- InZr2C MAX phase, (0001) in-plane biaxial strain of +1%: PBEsol (remark: doubtful: the average over energy may be far from the value at the Fermi level itself, and can even change the other way) density of states within about 0.2 eV of the Fermi energy 0.289 states/eV per atom
- monoclinic Mn9Mg3O16 (space group C2, monoclinic): PBE+U ΔEf -2.3 eV/atom
- Bi2Te3, sheet: PBEsol ionization energy 5.4 eV
- hexagonal MoTiS2Se2 (space group P-6m2, hexagonal): LDA density of states within about 0.2 eV of the Fermi energy 0.390 states/eV per atom
- GdFeO3-type ZrBaS3, +3% (100) biaxial strain, out-of-plane dimension fixed: r2SCAN (remark: without LO-TO splitting) highest-frequency Γ mode without LO–TO splitting 355 cm-1
- hexagonal GaTlSeTe (space group P-6m2, hexagonal): LDA atomic volume 30 A^3/atom
- wurtzite GaSb (space group P63mc): PBE atomic volume 30 A^3/atom
- Ta2WCN2 (space group Amm2), -3% uniaxial strain along [010]: r²SCAN+rVV10 atomic volume 11 A^3/atom
- Sc2SeTe2, sheet, +2.4% uniaxial strain in its plane, at right angles to a shortest lattice vector, other dimensions held: PBE ionization energy 5.4 eV
- Ba3SrNb2O9 (space group P-3m1), +2% uniaxial strain along [0001]: PBE calculated direct band gap 3.041 eV
- tetragonal AlMn3 (space group I4/mmm, tetragonal), (001) in-plane biaxial strain of +1%: PBEsol atomic volume 12 A^3/atom
- orthorhombic Ni4PtCoFe2 (space group Pmm2, orthorhombic): PBEsol longest Pt–X distance (X = first-shell neighbor) 2.569 Å
- tetragonal Ag (space group I4/mmm, tetragonal): PBE density of states within about 0.2 eV of the Fermi energy 0.281 states/eV per atom, mean carrier speed at the Fermi energy 13.90 10⁵ m/s, E − E_fcc 25.64 meV per atom
- monoclinic SiGe (space group Pm, monoclinic), uniaxial [010] strain of -1.6%: PBE energy difference ΔE with respect to the unstrained lattice 2.775 meV per atom, uniaxial stress σ (positive in tension) -2.468 GPa
- orthorhombic NiPdFeMn (space group Pmm2, orthorhombic): r2SCAN density of states within about 0.2 eV of the Fermi energy 0.581 states/eV per atom, mean carrier speed at the Fermi energy 4.614 10⁵ m/s, spin polarization around the Fermi energy -52.99 %, maximum local spin moment 3.772 Bohr magnetons
- orthorhombic Nb3TaAsP3 (space group Pmm2, orthorhombic), uniaxial [100] strain of +1.5%: PBE (remark: doubtful) density of states within about 0.2 eV of the Fermi energy 0.116 states/eV per atom
- rhombohedral HgZnSSe (space group R3m, rhombohedral), uniaxial [11-20] strain of +2%: PBEsol average transverse strain -0.682 %
- monoclinic Ni7CoSiGe7 (space group Cm, monoclinic), (100) in-plane biaxial strain of +1.5%: PBEsol cell length a 10.42 Å, lattice constant b 6.870 Å, unit-cell parameter c 5.844 Å, volumetric mass density 7.992 g/cc, avg. NN distance rNN 2.318 Å, distance from nickel to the closest atom in its first coordination shell 2.264 Å
- Li2AuIn (space group F-43m), at 5 GPa: PET-OMat-S (machine-learned potential) atomic volume 16 A^3/atom [measured: Li2AuIn (F-43m) at ambient pressure: volume = 16.90 Å³/atom (diffraction)]
- rhombohedral In2O3: r2SCAN (remark: doubtful) harmonic mean of the directional hole effective masses 1.633 m₀
- delta′-Ti2N (space group I4_1/amd, tetragonal), (001) in-plane biaxial strain of -1.6%: PET-MAD-S 1.6 (machine-learned potential) atomic volume 12 A^3/atom [measured: unstrained Ti2N (I41/amd): volume = 12.58 Å³/atom (diffraction)]
- tetragonal In2BPAs2 (space group I-4m2, tetragonal): PET-OMat-S+D3(BJ) (machine-learned potential) lowest Γ-point phonon frequency excluding acoustic modes (imaginary reported as negative) 47.71 cm-1
- orthorhombic Pt4GeSi (space group Pmc2_1, orthorhombic): PBEsol density of states within about 0.4 eV of the Fermi energy 0.212 states/eV per atom
- monoclinic GaAuCl4 (space group C2/m, monoclinic), keeping the AuAlCl4 lattice: PBE+D3(BJ) calculated direct band gap 1.396 eV
- wurtzite InN (space group P63mc): PBE elastic tensor component C44 47.04 GPa, Poisson's ratio (Hill) 0.309, empirically estimated Vickers hardness 8.032 GPa, polycrystalline longitudinal elastic wave velocity vl 5.377 km/s, S-wave velocity of the polycrystalline material 2.829 km/s, Debye temperature ΘD from the average sound velocity 373.0 K [measured: Vickers hardness = 11.2 GPa, Debye temperature = 660 K (wurtzite, calorimetric, calorimetry); InN (P63mc): C44 = 55 GPa (film, grazing-incidence inelastic x-ray scattering)]
- CdHgTe2 (space group R3m), -1.5% uniaxial strain along [1-100], other dimensions held: PBEsol avg. NN distance rNN 2.800 Å, distance from mercury to the closest atom in its first coordination shell 2.803 Å, longest Hg–X distance (X = first-shell neighbor) 2.813 Å
- orthorhombic Pd3Mg (space group Cmmm, orthorhombic), uniaxial [001] strain of -2.4%: PBE (remark: doubtful) energy difference ΔE with respect to the unstrained lattice 2.362 meV per atom
- 3R graphite (C), (0001) in-plane biaxial strain of -1%: r²SCAN+rVV10 lowest Γ-point phonon frequency excluding acoustic modes (imaginary reported as negative) 876.0 cm-1
- PdCrO2 (space group C2/m), -1.5% biaxial strain in the (010) plane: MACE-MPA-0 (machine-learned potential) energy difference ΔE with respect to the unstrained lattice 5.202 meV per atom, ⟨σ∥⟩ (tension positive) -4.743 GPa
- WMo2ReS8 (space group Pmm2): GFN1-xTB (tight binding) (remark: doubtful: it relaxed to a cell whose proportions differ from the given one's by over 8%) atomic volume 17 A^3/atom
- zinc-blende InSb (space group F-43m, cubic), uniaxial [001] strain of +1%: PBE volumetric mass density 5.427 g/cc, avg. NN distance rNN 2.865 Å, distance from antimony to the closest atom in its first coordination shell 2.865 Å, longest Sb–X distance (X = first-shell neighbor) 2.865 Å, average transverse strain -0.342 % [measured: unstrained InSb (cubic, F-43m): density = 5.775 g/cm³ (300 K)]
- BiSbIBr5, sheet: PBE cell length a 7.301 Å, lattice constant b 7.406 Å, avg. NN distance rNN 2.876 Å, thickness d from the bottommost to the topmost atom 3.553 Å, distance from antimony to the closest atom in its first coordination shell 2.819 Å, longest Sb–X distance (X = first-shell neighbor) 3.049 Å